DFT results

DFT (LDA) run on Cl1 Mo1 O5 P1 Rb1 (#129) finished: total magnetic moment per atom = 0.11 μB/atom
DFT-HSE06 run on Co3 Ni2 Ru2(010) (#8), 7.1 Å thick film finished: total magnetic moment per atom = 1.64 μB/atom
PBEsol+SOC run on SrCo2PAs (I4mm), (100) surface, 3.8 Å film (remark: doubtful) finished: total magnetic moment per atom = 0.23 μB/atom
MS0 run on O6 Ti2 W1, (10-10) surface slab, slab thickness of about 13 Å, surface indexed in the ordered cell finished: total magnetic moment per atom = 0.10 μB/atom
DFT (LDA) run on Br2 Cl4 Cs2 Ir1(100) (#139), 3.7 Å thick film finished: total magnetic moment per atom = 0.11 μB/atom
DFT-r2SCAN run on Fe4 Hf7 Ta4 Ti1 (#12) finished: total magnetic moment per atom = 0.22 μB/atom
DFT-PBEsol run on Al1 Co1 Cu5(100) (#107), 6.5 Å thick film finished: total magnetic moment per atom = 0.24 μB/atom
DFT-r2SCAN run on Er1 Ga4 V2 (#139) finished: total magnetic moment per atom = 0.44 μB/atom
HSEsol run on Rh4CoNi5 (C2/m) finished: total magnetic moment per atom = 1.12 μB/atom
DFT-HSE06 run on Cu2 Ge2 U1(100) (#139), 4.0 Å thick film finished: total magnetic moment per atom = 0.63 μB/atom
DFT-PBEsol run on β-RbCrCl3(100) (#12), 18.0 Å thick film (remark: not the ground state) finished: total magnetic moment per atom = 0.80 μB/atom
r²SCAN+SOC run on Au1 Cs1 Se3 U1(110) (#63), 8.0 Å thick film finished: total magnetic moment per atom = 0.32 μB/atom
DFT-PBEsol run on Fe2 Sn3 V1 (#65) finished: total magnetic moment per atom = 0.71 μB/atom
HSEsol run on Co4 Ga1 Sc5 (#123) finished: total magnetic moment per atom = 0.15 μB/atom
OFR2 run on Co2 Fe1 Ga1 (#225) finished: total magnetic moment per atom = 1.25 μB/atom; vs measured: saturation moment per atom 1.292 μB
DFT-r2SCAN run on Co4 Pd1(10-10) (#164), 8.8 Å thick film finished: total magnetic moment per atom = 1.57 μB/atom